- cubic ruthenium monosilicide (space group #225): GGA-PBEsol cell volume per atom 14.2 Å³ per atom
- monoclinic C$_2$H$_6$Hg (space group #14), external pressure of 2 GPa: r²SCAN+D3(BJ) (remark: doubtful) effective mass of electrons 1.13 m₀
- tetragonal MnPd (space group #123), +3% equibiaxial strain in (001): GGA-PBEsol (remark: not the ground state; doubtful) c-axis lattice parameter 3.216 angstrom [experimental value: unstrained MnPd (P4/mmm): a = 2.877, c = 3.585 Å (diffraction)]
- Cd3ZnSTe3 (space group R3m): Stillinger-Weber (force field) lowest zone-centre optic mode frequency (negative when imaginary) 37.90 cm-1
- orthorhombic CuLuO$_3$ (space group #57), sheared by +2.25% between the [010] and [001] axes: GGA-PBEsol theoretical band-gap energy 0.68 eV
- monoclinic AgAuIn$_3$ (space group #10): MACE-MPA-0 (machine-learned potential) Voigt–Reuss–Hill shear modulus 6.73 GPa, Hill-averaged Young's modulus 19.23 GPa, Poisson's ratio (Voigt–Reuss–Hill average) 0.428, longitudinal sound velocity v$_l$ (polycrystalline) 2.436 km/s, shear sound speed (polycrystalline) 0.863 km/s, elastic Debye temperature θ$_D$ 101.4 K
- rhombohedral CsSbTe$_2$ (space group #160), sheared by +1.2% between the [0001] and [11$\bar{2}$0] axes: HSE06 ⟨d$_{NN}$⟩ 3.262 angstrom, minimum first-shell distance around Te 3.086 angstrom, maximum distance from Te to its first-shell neighbors 3.097 angstrom
- cuprite (red copper oxide), sheared by +4.5% between the [110] and [001] axes: GGA-PBEsol hole effective mass (harmonic mean over directions) 0.338 m₀, E$_{strain}$ 0.327 meV per atom, τ 0.206 GPa [experimental value: unstrained Cu2O (Pn-3m): hole mass 0.58 m_e (cyclotron resonance)]
- HgCoC4N4Se4 (space group I-4), +0.8% biaxial strain in the (001) plane: HISS net magnetization 0.21 Bohr magnetons per atom
- InAl2N2As (space group P3m1), on the lattice of InAl2N2P: r²SCAN near-Fermi-level density of states (DOS, window half-width ≈ 0.2 eV) 0.086 states/eV per atom
- monoclinic Pb$_7$STe$_6$ (space group #12): GGA-PBEsol hole effective mass (harmonic mean over directions) 0.106 m₀
- rhombohedral As$_7$Ga$_6$In (space group #160), (0001) biaxial strain, ε$_∥$ = -2.4%, ε$_⊥$ = 0: r²SCAN theoretical lowest direct bandgap 0.651 eV
- rhombohedral Mg$_5$SSe$_5$Zn (space group #146): GGA-PBEsol cell volume per atom 24.9 Å³ per atom
- tetragonal C$_6$Si$_5$Sn (space group #115): GFN1-xTB (tight binding) shear sound speed (polycrystalline) 5.570 km/s, elastic Debye temperature θ$_D$ 812.7 K
- tetragonal Cr$_4$HfZn$_3$ (space group #123): r²SCAN (remark: not the ground state) shear sound speed (polycrystalline) 2.674 km/s, elastic Debye temperature θ$_D$ 355.4 K
- NiPt (space group Amm2), -0.5% uniaxial strain along [001]: r²SCAN near-Fermi-level density of states (DOS, window half-width ≈ 0.2 eV) 1.108 states/eV per atom, DOS spin polarization near E$_F$ -72.80 %, largest atomic spin magnetic moment 0.967 μB, E$_{strain}$ 0.255 meV per atom, stress along the uniaxial loading direction (positive for tension) -0.750 GPa [experimental value: unstrained Ni0.5Pt0.5 (alloy, Fm-3m): ordered moment 0.28 μB (for Ni, magnetic diffuse neutron scattering)]